1. Ruddlesden–Popper K₂SrTa₂O₇: HSE06 calculated E_gap 3.61 eV [experimental value: optical gap 3.8 eV (roughly, at an unstated temperature, by diffuse reflectance, on a powder)]
2. AlN doped with carbon: VASP (PBE+U) trap energy ET − EV 1.645 eV, log₁₀ of the hole capture coefficient Cp -10.1 cm³/s, PL emission energy 3.39 eV, radiative capture coefficient Cn 0.358 10⁻¹³ cm³/s
3. BaCu (R-3m), (0001) surface: r²SCAN work function 2.45 eV [experimental value: BaCu (P63/mmc): work function 2.5 eV]
4. KVO₃·H₂O (P2₁, #4): r²SCAN ΔEf -1.96 eV/atom
5. α-CdUO₄: r²SCAN net magnetic moment μ 0.00 Bohr magnetons per atom
6. Na2ZnF4 (Fd-3m): the learned potential PET-MAD, at its own relaxed structure and not DFT's volume V after geometry optimisation with a machine-learned force field 12.93 A^3/atom, formation energy ΔEf with structures relaxed and evaluated by a machine-learned interatomic potential -2.805 eV/atom, ΔE_MLIP vs. competing phases (all phases MLIP-relaxed) 38 meV atom⁻¹
7. CuSe (P-3m1): r²SCAN ΔEf -0.20 eV/atom [experimental value: CuSe (P63/mmc): formation enthalpy -39.5 kJ/mol (powder, 298.15 K, calorimetry)]
8. MgPdPt (Pnma, #62), (013) face: RPBE C adsorption energy (RPBE) 2.00 eV
9. PbCu₂SiS₄ (Pmn2₁, #31): r2SCAN+rVV10 atomic volume 20.2 A^3/atom
10. A-type Tm₂SiO₅: B3LYP (remark: 4f moments left out) net magnetic moment μ 0.00 Bohr magnetons per atom
11. RhPdIn2 (Fm-3m), (110) surface: learned potential, on a structure that it relaxed and DFT didn't C adsorption energy from a machine-learned potential (geometry optimized with that potential, not DFT) 3.57 eV, adsorption energy of CH₃ predicted by a machine-learned interatomic potential on its own optimized structure, with no DFT optimization 0.90 eV, MLIP adsorption energy of C relative to that of CH₃ (MLIP-relaxed structure, no DFT relaxation) 2.67 eV
12. CuGa₂PS₆ (Cc, #9): LDA net magnetic moment μ 0.00 Bohr magnetons per atom